BaCa$_2$I$_2$Br$_4$ (space group C2, no. 5) by PET-MAD-S 1.6 (machine-learned potential) -> G$_{Hill}$ 6.14 GPa, Young's modulus E in the Hill approximation 16.78 GPa, highest Γ-point phonon frequency of the simulation cell 215.7 cm-1, mixing energy relative to BaCa$_2$Br$_6$ and BaCa$_2$I$_6$ in the P-31m structure -3.312 meV per atom, Poisson's ratio ν$_H$ in the Hill approximation 0.366, speed of sound (longitudinal, polycrystalline) 2.800 km/s
BaSrPdPtH$_8$ (space group Cm, no. 8) by r2SCAN meta-GGA -> hole effective mass (harmonic mean over directions) 0.732 m₀, highest Γ-point phonon frequency of the simulation cell 2134 cm-1, mixing energy relative to Ba$_2$PdPtH$_8$ and Sr$_2$PdPtH$_8$ in the C2/m structure 2.134 meV per atom
La$_2$CuAu (space group Amm2, no. 38), using the La$_2$PtAu cell parameters by r2SCAN meta-GGA -> electronic density of states near the Fermi level (within about 0.2 eV) 0.739 states/eV per atom, average electron speed at the Fermi level 3.723 10⁵ m/s, direction-averaged Drude plasma frequency 3.680 eV, (ρλ)_avg over directions 17.88 10⁻¹⁶ Ω m²
titanium monosilicide (space group Cmcm, no. 63) by r2SCAN meta-GGA -> density ρ 4.269 g cm⁻³, mean nearest-neighbour distance 2.465 Å, a 3.513 Å, b lattice parameter 9.366 Å, lattice parameter c 3.591 Å, ⟨d⟩ from the Ti site to its 7 NNs 2.626 Å [measured: TiSi (orthorhombic, Pnma): density = 4.24 g/cm³]
IrRh7 (space group Fm-3m) by HISS -> cell volume per atom 13 Å³/atom
ordered W$_{0.5}$Mo$_{0.5}$Rh (space group Pmmm, no. 47) by PET-OMat-S (machine-learned potential) (remark: without LO-TO splitting) -> highest-frequency Γ mode without LO–TO splitting 236 cm-1
Ir$_2$ZnSi (space group P4/mmm, no. 123) by DFT (PBEsol) -> E$_f$ -0.5 eV atom⁻¹
NaSr$_2$AcTe$_3$Se (space group Pm, no. 6) by MACE-MPA-0 (machine-learned potential) -> transverse wave speed c$_T$ in a polycrystalline solid 1.959 km/s, θ$_D$ from the mean sound velocity 196.6 K
HgZn4STe4 (space group I-4) by HSE06 hybrid DFT -> E$_f$ -0.6 eV atom⁻¹
stannite-type copper zinc germanium sulfide, -0.5% (001) biaxial strain by DFT-LDA -> computed band gap E$_g$ 0.4 eV [measured: unstrained Cu2ZnGeS4 (stannite, I-42m): band gap = 2.25 eV (300 K, direct)]
ordered Mg$_{0.5}$Zn$_{0.5}$O (space group R-3m, no. 166) by DFT (PBEsol) -> E$_f$ -2.1 eV atom⁻¹
SrAu$_2$CuSn (space group I-4m2, no. 119) by vdW-DF2 (remark: doubtful: it relaxed to a cell whose proportions differ from the given one's by over 8%) -> cell volume per atom 26 Å³/atom
Ta$_3$NbAs$_2$P$_2$ (space group Cm, no. 8) by DFT (PBEsol) -> computed band gap E$_g$ 0.0 eV
barium indate (space group Ima2, no. 46) by HSE06 hybrid DFT -> computed E$_g$ (direct) 2.287 eV [measured: optical gap = 2.94 eV (at an unstated temperature, by diffuse reflectance spectroscopy, on a polycrystal)]
SiCl4 (space group I-42m) by PET-MAD-S 1.6+D3(BJ) (machine-learned potential) -> min. optical phonon freq. at Γ (imag. as negative) 58.85 cm-1
Hf$_3$CN$_2$ (space group I4/mmm, no. 139) by r2SCAN meta-GGA -> cell volume per atom 12 Å³/atom